Computed values

Task: estimate the HSE06 result for HfGeO4 [I4_1/a, tetragonal].
Answer: calculated minimum direct energy gap 6.405 eV

Task: estimate the PBEsol result for PtAu2Fe4 [Cmmm, orthorhombic].
Answer: ρ_calc 13.87 g/cm3, mean nearest-neighbour distance 2.515 angstrom, lattice constant a 2.900 angstrom, lattice parameter b 23.50 angstrom, c 2.855 angstrom and mean radius of the first coordination shell around the iron site 2.634 angstrom

Q: What does evGW0@r²SCAN give for Ba2ZnO3 [Immm, orthorhombic]?
A: The calculated bandgap energy is 2.1 eV.

Q: What does MACE-MPA-0 (machine-learned potential) give for In2STe2 [C2/m, monoclinic] (remark: doubtful: it includes the strain energy of another functional's geometry)?
A: The enthalpy of formation is -0.4 eV atom⁻¹.

Task: estimate the r²SCAN+D3(BJ) result for C6H4ClNO [P21] (-1% biaxial strain in the (100) plane).
Answer: atomic volume 11 Å^3/atom

Task: estimate the rev-vdW-DF2 result for PtS2O6F2 [P-3, trigonal].
Answer: atomic volume 14 Å^3/atom

Q: What does r2SCAN give for Cs2SiH6 [Fm-3m, cubic]?
A: The electron effective mass m* is 0.44 m_0.

In experiments on Co0.25Pt0.75 (Pm-3m), the saturation moment per atom is 0.61 μB.
Task: estimate the LDA result for CoPt3 [C2/m, monoclinic] (UUD spin structure).
Answer: magnetic moment per atom 0.2 Bohr magnetons per atom

When unstrained CoB (Pnma) is measured, the density is 7.32 g/cm³ (theoretical density).
Q: What does r2SCAN give for CoB [I4_1/amd, tetragonal] ((001) plane strained biaxially by +0.5%)?
A: The lattice constant a is 2.944 angstrom, the c is 14.19 angstrom, the ρ_calc is 7.532 g/cm3, the mean nearest-neighbour distance is 1.918 angstrom, the min. B–1NN distance is 1.803 angstrom and the d_max from B to its first coordination shell is 1.803 angstrom.

Task: estimate the LDA result for C26H18Se2 [P-1] (remark: doubtful).
Answer: mh* (harmonic average over directions) 4.359 m_0

Measurements on CTa2 (P-3m1) find a volume of 13.77 Å³/atom (293 K, diffraction).
Task: estimate the r2SCAN result for α-CTa2.
Answer: atomic volume 14 Å^3/atom

Q: What does PET-OMAD-S (machine-learned potential) give for LaLuAsBi [R3m] (-1.5% biaxial strain in the (0001) plane)?
A: The atomic volume is 29 Å^3/atom.

Task: estimate the LDA result for Pb3GeO [Pm-3m, cubic] (remark: doubtful).
Answer: N(E) within ~0.2 eV of EF 0.230 states/eV per atom

Task: estimate the MACE-MPA-0 (machine-learned potential) result for ZrPd5Ga [P4/mmm, tetragonal].
Answer: bulk elastic modulus 147 GPa

Q: What does HSE12 give for InZrN2 [P4/mmm, tetragonal]?
A: The calculated bandgap energy is 0.0 eV.

Task: estimate the r2SCAN result for Y4SiSe3 [I4/mmm, tetragonal] (remark: doubtful: it includes the strain energy of another functional's geometry).
Answer: enthalpy of formation -1.8 eV atom⁻¹